Computed values

Within HSE06+D3, CO2 phase III (remark: doubtful: two programs disagree under rVV10) is found to have a V/N of 15.2 Å^3/atom. In experiments on CO2 (Pa-3), the volume is 14.82 Å³/atom (150 K, diffraction). Sb4O2S2TeSe (P-1, triclinic) (P-1 order with 67% unlike pairs) was studied in rev-vdW-DF2, where its V/N equals 23.7 Å^3/atom.